| Compound | Space group | System | Method | Remark | Result | measured |
|---|---|---|---|---|---|---|
| MoCoSi | F-43m, No. 216 | - | PBEsol | - | net magnetization 0.2 μB/atom | - |
| RhCo | P-6m2, No. 187 | +1.2% biaxial strain in the (10-10) plane | rSCAN | - | density of states within about 0.2 eV of the Fermi energy 0.811 states/eV per atom; ⟨v_F⟩ 4.503 10⁵ m/s; DOS spin polarization near E_F -50.67 %; highest spin moment of any atom 2.095 μ_B | - |
| SrCo7O9 | P4/mmm, No. 123 | - | PBE+U | - | net magnetization 0.9 μB/atom | - |
| FeScO3 | R32, No. 155 | on the lattice of FeAlO3 | PBE | - | density of states within about 0.2 eV of the Fermi energy 0.497 states/eV per atom; DOS spin polarization near E_F -100 %; highest spin moment of any atom 0.895 μ_B | unstrained FeScO3 (R3c): ordered moment = 3.71 μB (for Fe, 5 K, neutron powder diffraction) |
| K3NaTe2O6 | P-3 | - | PBE | doubtful: it includes the strain energy of another functional's geometry | formation energy per atom -1.4 eV/atom | - |
| InBi | P4/mmm, No. 123 | - | TPSS | - | density of states within about 0.2 eV of the Fermi energy 0.536 states/eV per atom; ⟨v_F⟩ 9.694 10⁵ m/s | - |
| GeSi8C | Imm2, No. 44 | +1.12% shear strain between [010] and [100] | PET-OMAD-S (machine-learned potential) | - | total energy per atom referenced to zero strain 0.315 meV per atom; σ_shear 0.475 GPa | - |
| VSiCSn | P3m1, No. 156 | - | PBE | - | density of states within about 0.2 eV of the Fermi energy 0.510 states/eV per atom; ⟨v_F⟩ 2.538 10⁵ m/s; DOS spin polarization near E_F 50.74 %; highest spin moment of any atom 2.354 μ_B | - |
| TaSSe | - | sheet | MACE-MPA-0 (machine-learned potential) | - | average in-plane Young's modulus Y_2D 71.84 N/m | - |
| Sc2RuBiO6 | R3, No. 146 | +0.75% biaxial strain in the (0001) plane | PBE | - | out-of-plane strain ε_⊥ for the (0001) orientation -0.983 % | - |
| ordered ZnSe0.5Te0.5 | R3m, No. 160 | +0.5% biaxial strain in the (0001) plane | LDA | - | calculated band-gap energy 0.5 eV | unstrained ZnSe0.5Te0.5 (alloy, F-43m): band gap = 2.3 eV |
| ordered Hf0.25Zr0.75O2 | Amm2, No. 38 | at 15 GPa | PBE | - | mean atomic volume 11 Å³/atom | - |
| ordered Ga0.625Al0.375N | Cm, No. 8 | - | PBEsol | - | calculated band-gap energy 2.7 eV | - |
| LaRu2Si2 | I4/mmm, No. 139 | - | WC | doubtful: it includes the strain energy of another functional's geometry | formation energy per atom -0.9 eV/atom | - |
| ordered Sn0.1Ge0.6Si0.3 | Cm, No. 8 | - | PBEsol | doubtful: the gap is so narrow that the bands may be crossed or inverted | calculated band-gap energy 0.1 eV | - |
| B2 AuMg | - | +2.4% uniaxial strain along [001] | PBE | - | density of states within about 0.2 eV of the Fermi energy 0.288 states/eV per atom; ⟨v_F⟩ 13.37 10⁵ m/s; total energy per atom referenced to zero strain 1.531 meV per atom; longitudinal stress in uniaxial tension (+) or compression (−) 1.288 GPa | - |
| Hf4TiCN4 | R3m, No. 160 | -4.5% biaxial strain in the (10-10) plane | PBE | - | lattice parameter c 37.17 angstrom; ρ_calc 12.77 g cm⁻³; average nearest-neighbor distance ⟨d_NN⟩ 2.178 angstrom; shortest Hf nearest-neighbour distance 2.166 angstrom; longest center-to-vertex distance in the Hf coordination polyhedron 2.324 angstrom; out-of-plane strain ε_⊥ for the (10-10) orientation 3.370 % | - |
| HfTaTi2Si4 | Pmm2 | at 9 GPa | r²SCAN | - | density of states within about 0.2 eV of the Fermi energy 0.503 states/eV per atom | - |
| Co3NiSi4 | R3 | at 6 GPa | r²SCAN | - | calculated band-gap energy 0.0 eV | - |
| GeSb2Te4 | R-3m, No. 166 | - | PBEsol | - | unit-cell edge length a 4.247 angstrom; lattice parameter c 38.81 angstrom; ρ_calc 6.793 g cm⁻³; average nearest-neighbor distance ⟨d_NN⟩ 2.982 angstrom; shortest Te nearest-neighbour distance 2.933 angstrom; longest center-to-vertex distance in the Te coordination polyhedron 3.244 angstrom | a = 4.252, c = 41.13 Å (21-layer polytype, powder, X-ray diffraction), density = 6.467 g/cm³ (stable, layered, calculated from lattice parameters) |
| MgCdSnGeO6 | R3 | - | PBEsol | - | electron band mass 0.24 m_e | - |
| 2H-Ge | - | -2% biaxial strain in the (0001) plane | Tersoff (force field) | without LO-TO splitting | ω_max(Γ) 348 cm^-1 | unstrained Ge (4-layer polytype, P63/mmc): highest zone-centre phonon = 299 cm⁻¹ (powder, Raman) |
| Sn2Ge3Te5 | Cm | +0.8% biaxial strain in the (001) plane | PET-MAD-S 1.6 (machine-learned potential) | - | total energy per atom referenced to zero strain 0.891 meV per atom; mean in-plane stress (negative in compression) 0.573 GPa | - |
| Ge2In2STe4 | Cm, No. 8 | - | PET-OMAD-S (machine-learned potential) | - | formation energy per atom -0.2 eV/atom | - |